Calculated properties

With PBE, we obtain for a neutral Zn-on-In antisite (ZnIn) (site 1 of 2) in defect chalcopyrite ZnIn2Se4 (35 atoms/cell) a theoretical largest gap near E_F of 1.057 eV and a theoretical ε(lowest unoccupied) − ε(highest occupied) of 0.000 eV. As measured, undoped ZnIn2Se4 (defect chalcopyrite, I-4) has a band gap of 1.82 eV (298 K).

Calculations on Pb2 S1 Te1 (R-3m) with revPBE yield a theoretical largest gap near E_F of 0.620 eV and a theoretical ε(lowest unoccupied) − ε(highest occupied) of 0.620 eV.

Calculations on a neutral S vacancy (next to 4 Cd) in MgCd3S4 (Amm2) (32-atom cell) with PBE+D4 yield a theoretical largest gap near E_F of 1.446 eV and a theoretical ε(lowest unoccupied) − ε(highest occupied) of 1.446 eV.

With PBE, we obtain for a Cu atom occupying a Co lattice site (CuCo) in Cl4 Co1 Li2 (Cmmm) (substitution level 1/4) (remark: doubtful) a theoretical largest gap near E_F of 0.786 eV and a theoretical ε(lowest unoccupied) − ε(highest occupied) of 0.077 eV.

With PBEsol, we obtain for HfTiO4 (Pmc21) a theoretical largest gap near E_F of 2.752 eV and a theoretical ε(lowest unoccupied) − ε(highest occupied) of 2.752 eV. In experiments on HfTiO4 (orthorhombic, Pbcn), the optical gap is 3.42 eV (film, as deposited, indirect allowed transition, XPS Hf:Ti 0.48:0.52, optical absorption).

Calculations on NaLiTa2O6 (R3) with HSE06@PBE yield a theoretical largest gap near E_F of 5.179 eV and a theoretical ε(lowest unoccupied) − ε(highest occupied) of 5.179 eV.

Calculations on a neutral Ga vacancy in α-Ga2O3 (R-3c) (40-atom cell) with PBEsol yield a theoretical largest gap near E_F of 2.875 eV and a theoretical ε(lowest unoccupied) − ε(highest occupied) of 0.000 eV. Experimentally, undoped Ga2O3 (α, corundum, R-3c) has a band gap of 5.1 eV.

With PBE+D3(BJ), we obtain for a substitutional B atom (BC) in cubic diamond (C) (substitution level 1/54) a theoretical largest gap near E_F of 4.040 eV and a theoretical ε(lowest unoccupied) − ε(highest occupied) of 0.000 eV. In experiments on undoped C (diamond, Fd-3m), the band gap is 5.47 eV.

With HSE06, we obtain for Hg1 S4 Zn3 (P-4m2) (at a (001) biaxial strain of +1.2%, indices referred to the ordered structure's axes) a theoretical largest gap near E_F of 2.302 eV and a theoretical ε(lowest unoccupied) − ε(highest occupied) of 2.302 eV.

Calculations on Cl1 Li1 (Immm) (biaxially strained by +1.5% in the (110) plane) with PBE0+D4 yield a theoretical largest gap near E_F of 8.487 eV and a theoretical ε(lowest unoccupied) − ε(highest occupied) of 8.487 eV. In experiments on unstrained Cl1 Li1 (Fm-3m), the band gap is 9.4 eV.

Calculations on neutral H at an interstitial site (H_i) in Mg1 O2 Zn1 (R-3m) (28 atoms/cell) with PBE yield a theoretical largest gap near E_F of 2.462 eV and a theoretical ε(lowest unoccupied) − ε(highest occupied) of 0.000 eV. In the lab, Mg0.5Zn0.5O (alloy) shows a band gap of 4.5 eV (film, metastable solid solution).

With PBE, we obtain for Mg2 N4 Si1 Sn1 (I-4) a theoretical largest gap near E_F of 2.164 eV and a theoretical ε(lowest unoccupied) − ε(highest occupied) of 2.164 eV.

With HSE06, we obtain for cinnabar (HgS) (P3221) (remark: doubtful: the result may owe much to the strain of another method's geometry) a theoretical largest gap near E_F of 2.517 eV and a theoretical ε(lowest unoccupied) − ε(highest occupied) of 2.517 eV. Experimentally, it has a band gap of 2.0 eV.

Calculations on CsCl-type KBr with HSE06@PBE yield a theoretical largest gap near E_F of 5.129 eV and a theoretical ε(lowest unoccupied) − ε(highest occupied) of 5.129 eV. Experiment gives KBr (NaCl structure, Fm-3m) a band gap of 7.5 eV (approximate value).

With PBE+D3(BJ), we obtain for S3 Se1 Sn2 (P3m1) a theoretical largest gap near E_F of 0.604 eV and a theoretical ε(lowest unoccupied) − ε(highest occupied) of 0.604 eV.

Calculations on a Ti atom occupying a Nb lattice site (TiNb) in Cu1 Nb1 O3 (R-3c) (substitution level 1/8) with PW91 yield a theoretical largest gap near E_F of 0.592 eV and a theoretical ε(lowest unoccupied) − ε(highest occupied) of 0.000 eV. In experiments on undoped Cu1 Nb1 O3 (phase not stated), the band gap is 2.0 eV (approximate).

Calculations on Ge1 N8 Si5 (Pm) with r2SCAN yield a theoretical largest gap near E_F of 4.674 eV and a theoretical ε(lowest unoccupied) − ε(highest occupied) of 4.674 eV.

With LDA, we obtain for Hf2 S6 Ti1 (C2/m) a theoretical largest gap near E_F of 0.386 eV and a theoretical ε(lowest unoccupied) − ε(highest occupied) of 0.386 eV.

Calculations on a neutral S-on-Sn antisite (SSn) in a sheet of S2 Sn1 (36 atoms/cell) with PBE yield a theoretical largest gap near E_F of 1.455 eV and a theoretical ε(lowest unoccupied) − ε(highest occupied) of 1.455 eV.

With PBE0, we obtain for laitakarite (Bi4Se3) (R-3m) a theoretical largest gap near E_F of 0.781 eV and a theoretical ε(lowest unoccupied) − ε(highest occupied) of 0.781 eV.

Calculations on a Ge atom occupying a Ga lattice site (GeGa) (site 1 of 3) in Ga3 In1 O6 (R3) (substitution level 1/12) with PBEsol+D3(BJ) yield a theoretical largest gap near E_F of 1.767 eV and a theoretical ε(lowest unoccupied) − ε(highest occupied) of 0.000 eV. Measurements on In0.5Ga1.5O3 (alloy, monoclinic beta-Ga2O3 type (dominant), C2/m) find a band gap of 4.55 eV (film).

With HSE06@PBE, we obtain for a neutral Sb-on-As antisite in Al2AsSb (P-4m2) (32-atom cell) a theoretical largest gap near E_F of 1.785 eV and a theoretical ε(lowest unoccupied) − ε(highest occupied) of 1.785 eV.

Calculations on Al4 N6 Sc1 Y1 (Cm) with r2SCAN yield a theoretical largest gap near E_F of 3.071 eV and a theoretical ε(lowest unoccupied) − ε(highest occupied) of 3.071 eV.

With r2SCAN, we obtain for a neutral As-on-Al antisite (AsAl) (next to 4 As) in Al3 As2 P1 (I-4m2) (30 atoms/cell) a theoretical largest gap near E_F of 1.066 eV and a theoretical ε(lowest unoccupied) − ε(highest occupied) of 0.532 eV.